Simulation summary

crystal	space group	case	method	remark	result	expt.
lithium calcium germanate	No. 121	ε$_{biax}$ = -1% in the (001) plane	PW91	-	volume 11.2 Å³/atom	unstrained Li2CaGeO4 (I-42m): volume 10.89 Å³/atom (diffraction)
magnesium sulfate	No. 63	ε_[010] = +1.6%, uniaxial	PET-OMat-S (machine-learned potential)	-	energy relative to the unstrained cell 1.067 meV/atom; uniaxial stress, positive in tension 1.843 GPa	-
K$_{6}$ZnS$_{4}$	No. 186	ε_[11$\bar{2}$0] = -1.5%, uniaxial	DFT-PBE	doubtful	hole mass (harmonic mean over directions) 1.436 m_e	-
yttrium niobate	No. 115	at 3 GPa	revPBE	-	volume 11.9 Å³/atom	YNbO4 (C2/c) at ambient pressure: volume 12.36 Å³/atom (diffraction)
Hg$_{2}$Sb$_{2}$Te$_{5}$	No. 164	-	PBE+D3(BJ)	doubtful	density of states within about 0.2 eV of the Fermi level 0.252 states/eV per atom	-
LiCoMoO$_{4}$	No. 91	-	PBE+U	-	net moment 0.29 μB/atom	-
SnGeS3Se	P1	-1.5% biaxial strain in the (001) plane	optB86b-vdW	-	calculated smallest direct gap 1.875 eV	-
HfZr3O8	Pmmm	at 6 GPa	DFT-PBE	-	calculated smallest direct gap 3.447 eV	-
Zr$_{4}$WC$_{5}$	No. 166	-	DFT-PBEsol	-	lattice constant a 3.249 Å; lattice constant c 39.85 Å; density 8.324 g/cm³; mean distance to the nearest neighbour 2.283 Å; shortest distance from W to its first shell of neighbours 2.213 Å; longest distance from W to its first shell of neighbours 2.213 Å	-
Sc$_{2}$TiBiO$_{6}$	No. 146	-	DFT-PBEsol	-	net moment 0.10 μB/atom	-
Ba$_{2}$NF	No. 164	ε$_{biax}$ = +3% in the (0001) plane	DFT-PBEsol	-	volume 22.8 Å³/atom	-
Pb$_{3}$Cd$_{3}$S$_{2}$Se$_{4}$	No. 99	ε$_{biax}$ = +0.8% in the (110) plane	DFT-r2SCAN	-	energy relative to the unstrained cell 1.044 meV/atom; mean in-plane stress, positive in tension 0.946 GPa	-
Ti$_{5}$Si$_{3}$C	No. 193	-	CHGNet 0.3.0 (machine-learned potential)	-	volume 14.1 Å³/atom	-
tungsten disulfide	-	atomically thin sheet	DFT-HSE06	-	calculated band gap 2.26 eV	-
RbCr$_{2}$Mn$_{2}$O$_{8}$	No. 12	-	PBE+U	-	energy of formation -2.04 eV/atom	-
NaLiC$_{2}$	No. 44	-	DFT-PBE	-	volume 15.4 Å³/atom	-